First-principles data

DFT (r2SCAN) run on Ca4HgO5 in I4/m finished: lattice parameter a = 7.609 angstrom, unit-cell edge length c = 4.789 angstrom, calculated density = 5.281 g/cm³, average nearest-neighbor distance = 2.354 angstrom
AM05 run on Al4FeNi3 in P4/mmm (remark: doubtful: it includes the strain energy of another functional's geometry) finished: E_form = -0.61 eV/atom
rVV10 run on Mo2SSe2Te in Pm, (001)-plane biaxial strain: -2% (remark: without LO-TO splitting) finished: maximum zone-center phonon frequency (no LO-TO splitting) = 384 cm^-1
DFT (PBEsol) run on Y4Te3Se5 in Fmm2 finished: bulk modulus = 75 GPa
CAM-B3LYP run on O6PbRuTe in P312, pressurized to 5 GPa finished: net spin moment = 0.22 μ_B/atom
hybrid DFT (HSE06) run on Ag2CaNi2Si4Sr in C222 (remark: without LO-TO splitting) finished: maximum zone-center phonon frequency (no LO-TO splitting) = 364 cm^-1
DFT (r2SCAN) run on BrF2Rb in R-3m, (0001) plane strained biaxially by -2.25%, remaining dimensions unchanged (remark: without LO-TO splitting) finished: maximum zone-center phonon frequency (no LO-TO splitting) = 464 cm^-1
r2SCAN+D3(BJ)-ATM run on FrI4Rb3 in Cmmm finished: softest optical mode frequency at q = 0 (negative if unstable) = 20.43 cm^-1, direction-averaged optical dielectric constant = 2.696, mean long-wavelength refractive index = 1.642
DFT (PBEsol) run on Cu3S4Ti in P-43m finished: cell volume per atom = 19.3 Å³/atom
r2SCAN+rVV10 run on FeO4Ta in I-4m2, (001)-plane biaxial strain: -2.4% finished: strain energy E_s = 14.36 meV/atom, average in-plane stress (tensile positive) = -7.718 GPa
hybrid DFT (HSE06) run on GaTi3Zn2 in Cmmm finished: cell volume per atom = 15.4 Å³/atom
DFT (PBEsol) run on AuSbSn in P3m1 finished: bulk modulus = 65 GPa
DFT (r2SCAN) run on Al3AsInP3 in Pmm2, (001) plane strained biaxially by +1.5%, remaining dimensions unchanged (remark: without LO-TO splitting) finished: maximum zone-center phonon frequency (no LO-TO splitting) = 433 cm^-1
SevenNet-l3i5+D3(BJ) (machine-learned potential) run on GaNbO4 in C2/m finished: cell volume per atom = 12.8 Å³/atom [observed: GaNbO4 (C2): volume 12.59 Å³/atom (diffraction)]
DFT (PBEsol) run on IrNiCu2 in P4mm finished: density of states within about 0.2 eV of the Fermi energy = 1.043 states/eV per atom, ⟨v_F⟩ = 2.794 10⁵ m/s, G_H = 89.31 GPa, Hill-averaged Young's modulus = 236.2 GPa, elastic modulus C11 = 360.7 GPa, elastic modulus C12 = 151.1 GPa
MACE-MPA-0 (machine-learned potential) run on AlLaSi in I4_1md finished: softest optical mode frequency at q = 0 (negative if unstable) = 96.88 cm^-1
DFT (r2SCAN) run on Cu4Ni2Sb3Sn3 in R32, (11-20) plane strained biaxially by +3%, remaining dimensions unchanged finished: density of states within about 0.4 eV of the Fermi energy = 0.414 states/eV per atom, strain energy E_s = 20.96 meV/atom, average in-plane stress (tensile positive) = 5.608 GPa
HISS run on quaternary Heusler CoMnNiSn finished: net spin moment = 1.54 μ_B/atom [observed: saturation moment per atom 1.2 μB (5 K, magnetisation isotherm to 50 kOe)]
MS2 run on Cu7Ge in Fm-3m finished: computed energy gap = 0.00 eV
DFT (LDA) run on AsSeCl in P3m1, at 1 GPa finished: computed lowest direct bandgap = 0.902 eV
DFT (r2SCAN) run on AlN2Sc in R-3m finished: softest optical mode frequency at q = 0 (negative if unstable) = 223.6 cm^-1, isotropic average of the lattice thermal conductivity tensor at 300 K = 27.29 W/m·K, κ_lat ⊥ c at 300 K = 26.84 W/m·K, κ_L,c(300 K) = 28.18 W/m·K, average lattice thermal conductivity of the isotopically pure crystal at 300 K = 27.29 W/m·K
DFT (r2SCAN) run on GeO2 in Pa-3 finished: isotropic Poisson ratio (VRH) = 0.244, longitudinal sound velocity v_l (polycrystalline) = 8.761 km s⁻¹, aggregate shear-wave velocity V_S = 5.096 km s⁻¹, θ_D from the mean sound velocity = 819.8 K [observed: GeO2 (amorphous): Poisson's ratio 0.21, longitudinal speed of sound 3510 m/s, transverse speed of sound 2.21 km/s (290 K); GeO2 (tetragonal, P42/mnm): Debye temperature 870 K]
SevenNet-l3i5 (machine-learned potential) run on SrSnO3 in Cmcm finished: E_form = -2.17 eV/atom
HISS run on AgGaZr in I4mm finished: cell volume per atom = 18.2 Å³/atom